{"formula": "NiAs₂O₄", "sg": "P4₂/mbc, #135", "xc": "r2SCAN+U+rVV10", "formation enthalpy [eV atom⁻¹]": -1.3}
{"formula": "Mg₁₃Sb₉", "sg": "R-3m, #166", "xc": "r2SCAN+rVV10", "formation enthalpy [eV atom⁻¹]": -0.4}
{"formula": "ZnH(OH)", "sg": "P213", "xc": "r2SCAN", "calculated band gap E_g [eV]": 4.6}
{"formula": "BaZrTi5O3N5", "sg": "I4/mmm", "xc": "r2SCAN", "cell volume per atom [A^3/atom]": 12}
{"formula": "CuMg2AlTe4", "sg": "Pc", "case": "Ni on Cu's site", "xc": "the study of a defect (r2SCAN+rVV10, against HSE06's band edges)", "E_form (mid-gap Fermi level, growth conditions favoring the defect) [eV]": 0.84}
{"formula": "Bi3Mn2SbS8", "sg": "Cm", "xc": "r2SCAN+rVV10", "exfoliation energy [meV/Å^2]": 32.8, "exfoliation energy per unit area without the van der Waals term [meV/Å^2]": 14.2}
{"formula": "RbScTe₂ (10-14) surface", "sg": "R-3m, #166", "xc": "r2SCAN+rVV10", "γ_surf [J/m^2]": 0.3}
{"formula": "RuW₁₈S₃₅", "sg": "P3m1, #156", "xc": "vdW-DF3-opt2", "cell volume per atom [A^3/atom]": 18}
{"formula": "Mo₅PtGe₂ (211) surface", "sg": "I4/mcm, #140", "xc": "r2SCAN", "work function φ [eV]": 4.5}
{"formula": "MgZn₃O₄", "sg": "R3m, #160", "xc": "HSE06", "magnetic moment [μB/atom]": 0.0}
{"formula": "Cu₈Mo₃SO₁₉F", "sg": "Pm, #6", "xc": "HSE06", "magnetic moment [μB/atom]": 0.2}
{"formula": "BaH₂", "sg": "Fm-3m, #225", "lab value": "BaH2 (distorted PbCl2 type, Pnma): density = 4.15 g/cm³", "xc": "r2SCAN", "crystallographic density D_x [g/cm³]": 3.64, "energy above the lowest-energy combination of other phases [meV per atom]": 41, "atomisation energy per atom [eV atom⁻¹]": 2.83}
{"formula": "TaMo₅N₉ (11-3) surface", "sg": "Cm, #8", "xc": "r2SCAN", "γ_surf [J/m^2]": 2.1}
{"formula": "K2S", "sg": "Fm-3m", "xc": "the study of doping limits (r2SCAN+rVV10, against HSE06's band edges)", "Fermi-level limit for hole doping, measured upward from the top of the valence band [eV]": 0.62, "E_CBM − E_pin for n-type doping [eV]": -0.58}
{"formula": "Cu₈AlTa₂₁Se₄₃", "sg": "P3, #143", "xc": "r2SCAN+D4", "cell volume per atom [A^3/atom]": 24}
{"formula": "La₄CuSb₄", "sg": "P-43m, #215", "case": "compare: mixture", "xc": "PBEsol", "PBEsol equilibrium volume [A^3/atom]": 30.44, "energy of formation ΔE_f (GGA-PBEsol) [eV atom⁻¹]": -1.101}
{"formula": "Cu₃Fe₃Ga₂Se₈", "sg": "P-4, #81", "xc": "r2SCAN", "maximum local moment m_max [μB]": 3.39, "saturation magnetization [T]": 0.00, "unsigned degree of spin polarisation at E_F [%]": 0.00, "magnetic energy difference ΔE = E_other − E_FM (lowest-energy other order) [meV per magnetic atom]": -101}
{"formula": "Rb6K2Na3InAl4F24", "sg": "R-3m", "xc": "r2SCAN", "cell volume per atom [A^3/atom]": 15}
{"formula": "Rh₆ZnAl₅ (001) surface", "sg": "Immm, #71", "xc": "r2SCAN", "E_ads of H₂O (r2SCAN) [eV]": -0.42}
{"formula": "AgAl₅Te₂Se₆", "sg": "P2, #3", "xc": "r2SCAN+rVV10", "crystallographic density D_x [g/cm³]": 4.43, "energy above the lowest-energy combination of other phases [meV per atom]": 46, "atomisation energy per atom [eV atom⁻¹]": 3.86}
{"formula": "GdAsO₃", "sg": "Pnma, #62", "xc": "r2SCAN", "bulk elastic modulus [GPa]": 107}
{"formula": "AgCuU2V2O12", "sg": "P21/c", "xc": "r2SCAN", "calculated min. direct gap [eV]": 1.31}
{"formula": "Co2Zn2N", "sg": "P4/mmm", "xc": "PBEsol", "remark": "the magnetic order is undecided", "maximum local moment m_max [μB]": 0.55, "saturation magnetization [T]": 0.00, "unsigned degree of spin polarisation at E_F [%]": 0.00, "magnetic energy difference ΔE = E_other − E_FM (lowest-energy other order) [meV per magnetic atom]": -3}
{"formula": "SrCuSb", "sg": "P6₃/mmc, #194", "xc": "HSE06", "calculated band gap E_g [eV]": 0.4}
{"formula": "alpha-quartz SiO₂", "lab value": "SiO2 (P42/mnm): optical gap = 8.75 eV (single crystal, 290 K, optical absorption threshold)", "xc": "HSE06", "calculated min. direct gap [eV]": 8.15}
{"formula": "Ba₂LaAlO₅", "sg": "Fmmm, #69", "xc": "HSE06", "calculated band gap E_g [eV]": 4.3}
{"formula": "UV₃₀C₃₀H", "sg": "R-3, #148", "xc": "r2SCAN", "calculated band gap E_g [eV]": 0.0}
{"formula": "Ag₃PbZn₂O₆", "sg": "C2/m, #12", "xc": "r2SCAN", "magnetic moment [μB/atom]": 0.0}
{"formula": "AlSiS₃", "sg": "R-3, #148", "xc": "HSE06", "calculated min. direct gap [eV]": 3.44}
{"formula": "CaIrSi", "sg": "P4/nmm, #129", "case": "elements: metals", "xc": "r2SCAN", "lowest antisite pair formation energy [eV]": 3.65}
{"formula": "Sr2SiO4", "sg": "Pnma", "case": "(100) surface", "xc": "r2SCAN", "γ_surf [J/m^2]": 1.0}
{"formula": "fcc Pb", "xc": "r2SCAN", "formation enthalpy [eV atom⁻¹]": 0.0}